First-principles data

Q: What does r²SCAN give for Ta3GaSi in Cmmm?
A: The energy of formation is -0.52 eV/atom.

Q: What does G0W0 from r2SCAN give for Al2GaN3 in Cm (start: r²SCAN)?
A: The least direct gap by G0W0 from r2SCAN is 5.23 eV and the excess of the least direct gap over the band gap by G0W0 from r2SCAN is 0.00 eV.
As measured, Al2GaN3 (alloy, P63mc) has a band gap of 4.87 eV (film, optical transmittance and reflectance).